DFT results

formula & space group & case & theory & remark & result & experiment \\
\hline
Rb$_2$HgTe$_2$ & Ibam, orthorhombic & - & HSE & - & computed smallest direct gap 2.15 eV & - \\
Hg$_2$Cd$_2$ZnSe$_5$ & I-4m2, tetragonal & - & r²SCAN & - & D$_{calc}$ 6.50 g/cm^3; decomposition energy (negative if stable) 16 meV/atom; cohesive energy of the solid 2.28 eV/atom & - \\
LiNbO3-type magnesium titanate & R3c, rhombohedral & - & a fit to the RPA's screening (on r2SCAN's bands) & - & screening parameter 1.43 Å⁻¹ & - \\
YNiGa & Pnma, orthorhombic & - & r²SCAN & - & bulk modulus B$_0$ 99 GPa & - \\
Sr$_2$PdSn$_6$(101) surface & Cmce, orthorhombic & - & GGA-PBEsol & - & workfunction 3.38 eV & - \\
CsSrP & Pnma & - & the study of doping limits (r2SCAN, against HSE06's band edges) & - & p-type doping limit relative to the valence band maximum 0.39 eV; n-type doping limit (E$_{CBM}$ − E$_F$) 0.26 eV; lesser of the p-type doping limit above E$_V$ and the n-type doping limit below E$_C$ 0.26 eV & - \\
Sr$_2$ZnAl & Amm2, orthorhombic & - & r²SCAN & - & cell volume per atom 32.4 Å³/atom & - \\
SrZn2O3 & Immm & interstitial C & r2SCAN, against HSE06's band edges & - & defect donor level below the conduction band edge 0.68 eV; acceptor energy level E$_A$ measured from the top of the valence band 2.35 eV; deepest defect level measured from the nearest band edge 1.16 eV & - \\
YPt$_2$Zn$_9$(110) surface & I4$_1$/amd, tetragonal & - & RPBE & on (110), O next to Y, H to Pt & final-state energy E$_{FS}$ for H$_2$O dissociation (adjacent fragments, RPBE) -1.05 eV & - \\
La$_2$Sc$_2$O$_5$ & Imma, orthorhombic & pH: 7 & a Pourbaix diagram (r2SCAN, with tabulated energies of ions and oxides) & - & Pourbaix decomposition energy at pH 7 and 1.23 V 0.93 eV/atom; atomic fraction lost to dissolution or gas evolution at pH 7 and 1.23 V (excluding O and H) 50 %; Pilling–Bedworth ratio for the O-containing solids formed at pH 7 and 1.23 V 0.5 & - \\
Fe$_2$Pd$_5$ & C2/c, monoclinic & - & r²SCAN & - & shear modulus μ 50 GPa; Young's modulus 138 GPa & - \\
CuNiCoS4 & Imma & - & r2SCAN+rVV10 & - & computed bandgap 0.00 eV & - \\
W$_5$Mo$_7$ & P2/m, monoclinic & - & r²SCAN & - & enthalpy of formation 0.00 eV/atom & - \\
rock-salt zinc sulfide(311) surface & - & - & r²SCAN & - & surface energy σ 0.17 J/m^2 & - \\
Y3Ni6Si5 & Immm & - & r²SCAN & - & shear modulus μ 61 GPa; Young's modulus 160 GPa & - \\
keatite (silica) & P4$_3$2$_1$2, tetragonal & Ga substitutional on Si ($\mathrm{Ga_{Si}}$) & the study of a defect in DD-RSH-CAM (with r2SCAN's lattice and size correction) & - & donor level below the CBM (DD-RSH-CAM) 8.40 eV; acceptor charge transition level (CTL) of the defect above E$_V$ in DD-RSH-CAM 3.96 eV; depth of the deepest CTL from the closest band edge (DD-RSH-CAM functional) 3.96 eV & - \\
TiSe & P63/mmc & - & LDA & - & enthalpy of formation -1.25 eV/atom & TiSe (phase not stated): formation enthalpy -222 kJ/mol, or -1.15 eV/atom (298.15 K, provisional value, uncertainty 42 kJ/mol, phase homogeneity range uncertain, calorimetry) \\
Ag24S8BrF7 & R3 & - & r²SCAN & - & cell volume per atom 19.1 Å³/atom & - \\
Cu2ZnSiTe2Se2 & C2 & - & HSE06+D3 & - & enthalpy of formation -0.36 eV/atom & - \\
BaPd2Cd3 & P6/mmm & neutral Ba vacancy & r2SCAN+rVV10 & - & vacancy-induced change in total magnetic moment 0.00 μB & - \\
HgAsP & R3m, rhombohedral & - & HSE & - & computed smallest direct gap 1.57 eV & - \\
Y$_6$GaS$_5$ & C2/m, monoclinic & - & r2SCAN+rVV10 & - & D$_{calc}$ 4.85 g/cm^3; decomposition energy (negative if stable) 2 meV/atom; cohesive energy of the solid 5.78 eV/atom; density of states at the Fermi energy 0.33 per eV per atom & - \\
ZrTi$_2$O$_6$ & P1, triclinic & - & r2SCAN+U & - & computed bandgap 3.30 eV & - \\
TiNi$_2$ & I4/mmm, tetragonal & - & r²SCAN & - & D$_{calc}$ 7.52 g/cm^3; cohesive energy of the solid 5.04 eV/atom; density of states at the Fermi energy 0.778 per eV per atom & - \\